Calculated properties

Within GGA-PBE, NiAgSb₂ (space group No. 164) is found to have an energy of formation of -0.12 eV per atom.
InCuI₃Br (space group No. 8) was studied in DFT-LDA, where its volume equals 30.5 Å³ per atom.
PbSnSr₂O₆ (space group No. 87) was studied in r2SCAN meta-GGA, where its mean electron mass equals 0.28 electron masses.
Within GFN1-xTB (tight binding), WMoSe4 (space group P-3m1) is found to have a volume of 19.3 Å³ per atom.
Within GGA-PBE, TiZrBa₂O₆ (space group No. 123) (-0.8% isotropic strain within the (110) plane) is found to have a calculated smallest direct gap of 2.308 eV.
In2GaAlP4 (space group Cm) was studied in WC, where its calculated band gap equals 1.23 eV. In the lab, Al0.25Ga0.25In0.5P (alloy, F-43m) shows a band gap of 2.25 eV (disordered alloy, at direct-indirect crossover composition).
Within rigid-ion Morse (force field), Zn₂MgO₃ (space group No. 36) (-2% isotropic strain within the (010) plane) is found to have a volume of 11.6 Å³ per atom.
Fe₃TeO₆ (space group No. 148) was studied in r2SCAN meta-GGA, where its net moment equals 0.00 μB per atom.
An isolated sheet of MoTiSe₂Te₂ was studied in MS2, where its density of states within about 0.2 eV of the Fermi level equals 0.568 states/eV per atom.
Within GGA-PBE, Al5C3N (space group P63/mmc) (+2% uniaxial strain along [0001]) is found to have a calculated smallest direct gap of 2.127 eV.
MnCoNi6 (space group P4/mmm) (-0.8% biaxial strain in the (001) plane) was studied in MEAM (force field), where its volume equals 11.1 Å³ per atom.
An isolated sheet of Mo₂WS₆ was studied in revPBE, where its electron affinity equals 4.12 eV.
Within GGA-PBE, PdCoMn₂ (space group No. 123) is found to have a density of states within about 0.2 eV of the Fermi level of 0.464 states/eV per atom, a mean Fermi velocity of 3.750 10⁵ m/s, a spin polarisation near the Fermi level of 53.21 % and a largest spin moment on one atom of 3.529 μB.
Within SCAN, Al₅ScN₆ (space group No. 156) is found to have a calculated smallest direct gap of 3.428 eV.
Within GGA-PBEsol, ZnCdSSe (space group No. 160) (remark: without LO-TO splitting) is found to have a top optical phonon of 299 cm⁻¹.
Within DFT-LDA, GeSb2Se4 (space group I-4m2) is found to have a volume of 24.9 Å³ per atom.
rocksalt vanadium monoxide (space group No. 225) (using the VN cell parameters) was studied in LAK, where its density of states within about 0.2 eV of the Fermi level equals 0.699 states/eV per atom, its mean Fermi velocity equals 2.003 10⁵ m/s, its spin polarisation near the Fermi level equals 75.85 % and its largest spin moment on one atom equals 2.421 μB.
Within PET-OMat-S (machine-learned potential), Zr₂LiS₄ (space group No. 12) is found to have a lowest optical phonon at the zone centre (negative if imaginary) of 106.8 cm⁻¹.
Within GGA-PBE, Y₂La₄O₉ (space group No. 12) is found to have a shortest distance from La to its first shell of neighbours of 2.348 Å and a longest distance from La to its first shell of neighbours of 2.688 Å.
Within GGA-PBEsol, AlCuCo (space group No. 74) (P = 8 GPa) is found to have a net moment of 0.29 μB per atom.
Within r2SCAN meta-GGA, ordered GaSe₀.₂₅S₀.₇₅ (space group No. 6) (remark: doubtful: it includes the strain energy of another functional's geometry) is found to have an energy of formation of -0.69 eV per atom.
Within r2SCAN+D3(BJ)-ATM, ordered ZnS₀.₆Se₀.₄ (space group No. 160) is found to have a mean electron mass of 0.17 electron masses.
Within TPSS, rocksalt germanium monoselenide (space group No. 225) (P = 2 GPa) is found to have a volume of 21.2 Å³ per atom. As measured, GeSe (Pnma) at ambient pressure has a volume of 22.57 Å³/atom (diffraction).
Within GLLB-SC, cadmium(II) sulfide (space group No. 186) (+1% isotropic strain within the (101̄0) plane) is found to have a mean electron mass of 0.17 electron masses. In the lab, unstrained CdS (wurtzite, zincblende) shows an electron mass of 0.21 m_e (300 K).